First-principles data

formula, symmetry, system, functional, remark, result, observed
Ruddlesden-Popper Sr₂TiO₄, I4/mmm, "substitutional Mg on the Sr site, 1/10 substitution", r2SCANh, -, calculated largest energy gap near the Fermi level 3.342 eV; calculated occupied-unoccupied gap 3.342 eV, "undoped Sr2TiO4 (Ruddlesden-Popper n=1 layered perovskite, tetragonal, I4/mmm): band gap 3.33 eV (powder, UV-Vis diffuse reflectance)"
Au₄Ag₃Bi, Pmma, -, mBEEF, doubtful, average DOS within approximately ±0.4 eV of the Fermi level 0.266 states/eV per atom, -
WC-type ZrTe, -, "substitutional Ta on the Zr site, 1/18 substitution", hybrid DFT (HSE06), -, energy of substitution 2.45 eV, -
Sr₂MgBiP, Cmc2₁, -, DFT (PBEsol), -, electron effective mass m* 0.13 mₑ, -